We ran HSE06@PBE on tetragonal tungsten(VI) oxide (space group #129) and found that its calculated VBM–CBM gap is 2.21 eV. In experiments on WO3 (P21/c), the band gap is 2.75 eV.

When LaYO3 (space group P3m1) (-1.5% biaxial strain in the (10-10) plane) is calculated with DFT (r2SCAN), the min. optical phonon freq. at Γ (imag. as negative) is 121.4 cm-1.

When RhSi (rhodium silicide) (space group #14) (-0.5% biaxial strain in the (100) plane) is calculated with PET-OMAD-S (machine-learned potential), the atomic volume is 12.9 Å³/atom. When unstrained RhSi (P21/c) is measured, the volume is 13.04 Å³/atom (diffraction).

We ran DFT (PBE) on LiAgGa2 (space group #225) and found that its heat of formation is -0.18 eV per atom.

When KSrHfBiO6 (space group #216) is calculated with DFT (PBEsol), the volumetric mass density is 7.199 g/cc, the average nearest-neighbor distance is 2.223 Å, the a-axis length is 8.257 Å and the mean distance d_avg of the 12 nearest atoms from the K site is 2.919 Å.

When tetragonal tungsten disilicide (space group #139) (-1.5% uniaxial strain along [100]) is calculated with DFT (PBE) (remark: without LO-TO splitting), the highest-frequency Γ mode without LO–TO splitting is 434 cm-1. Experiment gives WSi2 (I4/mmm) a highest zone-centre phonon of 450 cm⁻¹ (film, Raman scattering).

We ran PBEsol+D3 on Ga2AlN3 (space group #8) (+1.5% biaxial strain in the (001) plane) and found that its calculated VBM–CBM gap is 2.27 eV. As measured, Ga2AlN3 (alloy, P63mc) has a band gap of 4.09 eV (film, photoluminescence peak).

We ran PBE+D3(BJ) on ordered W0.5Mo0.5S0.5Se1.5 (space group #156) (+1.5% biaxial strain in the (0001) plane) and found that its a-axis length is 3.295 Å, its unit-cell parameter c is 25.06 Å, its volumetric mass density is 7.734 g/cc, its average nearest-neighbor distance is 2.500 Å, its shortest Mo nearest-neighbour distance is 2.425 Å and its largest Mo–ligand distance in the first coordination shell is 2.539 Å.

We ran DFT-LDA on VSnTe4 (space group #156) (spins alternating (0001) planes) (remark: doubtful: it includes the strain energy of another functional's geometry) and found that its ΔE with respect to the FM-initialized state is -0.06 meV per V atom.

We ran DFT (r2SCAN) on a sheet of FeCl2 and found that its workfunction is 5.42 eV.

We ran DFT (PBE) on beta-Ge3N4 (space group P63/m) (+2% biaxial strain in the (0001) plane) and found that its atomic volume is 13.1 Å³/atom.

We ran hybrid DFT (HSE06) on Hf2ZrTiO8 (space group Pm) and found that its calculated minimum vertical band gap is 4.644 eV.